First-principles data

1. Zn<sub>5</sub>MnSe<sub>2</sub>Te<sub>4</sub> in Cm: MACE-MPA-0 (machine-learned potential) cell volume per atom 28.0 A^3/atom
2. ZnAl<sub>2</sub>Se<sub>4</sub> in Aem2: PET-OMAD-S (machine-learned potential) cell volume per atom 23.5 A^3/atom; vs experimental value: ZnAl2Se4 (I-4): volume 23.58 Å³/atom (diffraction)